Computed values

[r²SCAN] germylrubidium (RbGeH3) in P21/m: heat of formation = -0.19 eV per atom
[SevenNet-l3i5 (machine-learned potential)] AgCaAlTe3 in P1 (remark: doubtful): modulus of rigidity (Hill average) = 11.11 GPa, Young's modulus (Voigt–Reuss–Hill average) = 30.31 GPa, largest normal-mode wavenumber at the simulation cell's Brillouin-zone center = 305.5 cm^-1, Hill-averaged Poisson ratio = 0.364, polycrystalline P-wave velocity = 3.282 km/s, polycrystalline transverse sound velocity = 1.515 km/s
[r²SCAN] wurtz-kesterite Ag2ZnSiS4: lattice parameter a = 6.427 Å, lattice constant b = 6.553 Å, c lattice constant = 10.16 Å, calculated density = 4.356 g/cm3, mean distance to the closest neighbouring atom = 2.258 Å, conventional unit cell angle β = 128.8 ° [measured: density 4.366 g/cm³ (monoclinic, calculated from X-ray cell)]
[r²SCAN] Al7 As4 Sb3 in R3m: frequency of the lowest Γ-point optical mode (negative values denote imaginary frequencies) = 35.29 cm^-1
[AM05] RbCsAg2Au2P2 in C2: volume per atom = 32.0 A^3/atom
[TPSSh] Ca2 Cl6 Cs1 In1 in R3: calculated band gap = 4.84 eV
[PBEsol+DMFT] VP in P63/mmc, started as wurtzite: largest lasting magnetic moment of any d shell in the paramagnetic regime = 0.332 μ_B, largest unscreened (instantaneous) d-shell local moment = 1.892 μ_B, mass enhancement factor = 1.391
[HSE] PbCd3Se3Te in Pmm2: calculated band gap = 1.83 eV
[r²SCAN] Pd4 Ti1 W1 in P4/mmm: c-axis resistivity–mean free path product = 19.67 10⁻¹⁶ Ω m²
[HSE] Rb2SnCl6 in R-3: volume per atom = 30.5 A^3/atom [measured: Rb2SnCl6 (Fm-3m): volume 28.94 Å³/atom (diffraction)]
[PBEsol+SOC] In1 S2 Sc1 in R3m: calculated band gap = 0.18 eV
[RPA@r²SCAN] KN3 in R-3m: heat of formation = -0.01 eV per atom [measured: KN3 (I4/mcm): formation enthalpy -0.33 kcal/mol, or -0.00358 eV/atom]
[HSE06+D3(BJ)] sulfuric acid (H2SO4) in C2/c, under an applied pressure of 6 GPa: calculated lowest direct bandgap = 9.451 eV
[DFT-LDA] tungstenite (tungsten disulfide) in P63/mmc, under an applied pressure of 2 GPa: calculated lowest direct bandgap = 1.778 eV [measured: WS2 (P63/mmc) at ambient pressure: smallest direct gap 2.0 eV (300 K, A exciton transition energy, exciton binding not added)]
[GGA-PBEsol] Ge1 Hf1 O7 Si1 Sn1 in P1: volume per atom = 13.1 A^3/atom
[GGA-PBEsol] ZrCo2P2 in P-3m1, at 4.5 GPa: frequency of the lowest Γ-point optical mode (negative values denote imaginary frequencies) = 180.3 cm^-1